First-principles data

AM05 gives Zn₅In₂S₈ (I-4m2) a calculated min. direct gap of 1.603 eV. Experimentally, Zn5In2S8 (P3m1) has a band gap of 2.88 eV (powder, diffuse reflectance).